Computed values

r²SCAN run on Cd2Zn2S3Se (Amm2) finished: unit-cell parameter a = 3.990 Å, b-axis lattice constant = 8.035 Å, unit cell dimension c = 11.54 Å, D_calc = 4.766 g/cm3, average nearest-neighbor distance ⟨d_NN⟩ = 2.415 Å, mean nearest-neighbour (NN) distance of zinc for a coordination number of 4 = 2.385 Å
r²SCAN run on Ga2SeTe2 (Imm2), at 4 GPa finished: unit-cell parameter a = 4.035 Å, b-axis lattice constant = 11.93 Å, unit cell dimension c = 5.622 Å, D_calc = 5.811 g/cm3, average nearest-neighbor distance ⟨d_NN⟩ = 2.441 Å, smallest first-neighbour distance of tellurium = 2.602 Å
r²SCAN run on strontium orthogermanate (Sr2GeO4) (Ama2), (010) plane strained biaxially by -1% finished: unit-cell parameter a = 7.836 Å, b-axis lattice constant = 9.470 Å, unit cell dimension c = 5.822 Å, D_calc = 4.794 g/cm3, average nearest-neighbor distance ⟨d_NN⟩ = 1.939 Å, smallest first-neighbour distance of oxygen = 1.755 Å
GGA-PBEsol run on Pt3Ni2Au (P4/mmm), at 5 GPa finished: unit-cell parameter a = 2.718 Å, unit cell dimension c = 11.06 Å, D_calc = 18.28 g/cm3, average nearest-neighbor distance ⟨d_NN⟩ = 2.592 Å, smallest first-neighbour distance of platinum = 2.563 Å, longest center-to-vertex distance in the Pt coordination polyhedron = 2.854 Å
r²SCAN run on K2CaMgAs2 (P-4m2) finished: unit-cell parameter a = 4.804 Å, unit cell dimension c = 7.757 Å, D_calc = 2.712 g/cm3, average nearest-neighbor distance ⟨d_NN⟩ = 3.029 Å
r²SCAN run on Sr4GeTeI2 (P2/m), uniaxial [100] strain of +1.5% finished: unit-cell parameter a = 8.428 Å, b-axis lattice constant = 4.729 Å, unit cell dimension c = 8.353 Å, D_calc = 4.260 g/cm3, average nearest-neighbor distance ⟨d_NN⟩ = 3.230 Å, smallest first-neighbour distance of iodine = 3.510 Å
r²SCAN run on B6Sb5P (P31m) finished: unit-cell parameter a = 6.251 Å, unit cell dimension c = 5.963 Å, D_calc = 5.800 g/cm3, average nearest-neighbor distance ⟨d_NN⟩ = 2.133 Å, smallest first-neighbour distance of phosphorus = 1.987 Å, longest center-to-vertex distance in the P coordination polyhedron = 2.001 Å
r2SCAN+D3(BJ) run on LaFCl2 (R3m) finished: unit-cell parameter a = 4.168 Å, unit cell dimension c = 19.14 Å, D_calc = 3.957 g/cm3, average nearest-neighbor distance ⟨d_NN⟩ = 2.697 Å, mean nearest-neighbour (NN) distance of fluorine for a coordination number of 3 = 2.406 Å
r²SCAN run on Pd2In3 (P-3m1), uniaxial [0001] strain of +1.2% (remark: doubtful: the k-mesh, or the interpolation on it, may be too coarse) finished: unit-cell parameter a = 4.531 Å, unit cell dimension c = 5.641 Å, smallest first-neighbour distance of indium = 2.752 Å; vs experimental value: unstrained Pd2In3 (D5_13, P-3m1): a = 4.535, c = 5.512 Å
r²SCAN run on tungsten monoboride (WB) (P21/m) finished: unit-cell parameter a = 3.159 Å, b-axis lattice constant = 3.096 Å, unit cell dimension c = 4.516 Å, D_calc = 15.62 g/cm3, average nearest-neighbor distance ⟨d_NN⟩ = 2.092 Å, mean nearest-neighbour (NN) distance of tungsten for a coordination number of 7 = 2.354 Å; vs experimental value: WB (δ, tetragonal, I41/amd): density = 16 g/cm³
r²SCAN run on aluminum telluride (Al2Te3) (Cc) finished: unit-cell parameter a = 7.321 Å, b-axis lattice constant = 12.87 Å, unit cell dimension c = 7.284 Å, D_calc = 4.459 g/cm3, average nearest-neighbor distance ⟨d_NN⟩ = 2.599 Å, β (conventional cell) = 108.5 deg; vs experimental value: Al2Te3 (phase not stated): density = 4.54 g/cm³
r²SCAN run on open-framework silicon (Si24) finished: unit-cell parameter a = 3.832 Å, b-axis lattice constant = 10.72 Å, unit cell dimension c = 12.69 Å, D_calc = 2.149 g/cm3, average nearest-neighbor distance ⟨d_NN⟩ = 2.343 Å; vs experimental value: a = 3.815, b = 10.684, c = 12.628 Å (single crystal, 100 K, single-crystal X-ray diffraction, on the paper's own axes), density = 2.163 g/cm³ (Si24)
r²SCAN run on CdBi2SiN4 (I-42m), at 10 GPa finished: unit-cell parameter a = 4.975 Å, unit cell dimension c = 9.669 Å, D_calc = 8.526 g/cm3, average nearest-neighbor distance ⟨d_NN⟩ = 1.948 Å, Bi-site bond length averaged over the 4 nearest neighbours = 2.315 Å
r²SCAN run on Zr2IrPtCu2Al2 (P-4m2) finished: unit-cell parameter a = 4.470 Å, unit cell dimension c = 6.293 Å, D_calc = 9.915 g/cm3, average nearest-neighbor distance ⟨d_NN⟩ = 2.725 Å
r²SCAN run on La2CoSn (R3m), (11-20) plane strained biaxially by +1.6% finished: unit-cell parameter a = 4.659 Å, unit cell dimension c = 16.85 Å, D_calc = 7.272 g/cm3, average nearest-neighbor distance ⟨d_NN⟩ = 2.881 Å, smallest first-neighbour distance of lanthanum = 3.020 Å, longest center-to-vertex distance in the La coordination polyhedron = 3.825 Å
r²SCAN run on FrBe2BO3F2 (R32), (0001) plane strained biaxially by +2% finished: unit-cell parameter a = 4.553 Å, unit cell dimension c = 21.54 Å, D_calc = 4.353 g/cm3, average nearest-neighbor distance ⟨d_NN⟩ = 1.633 Å, smallest first-neighbour distance of francium = 3.043 Å, longest center-to-vertex distance in the Fr coordination polyhedron = 3.043 Å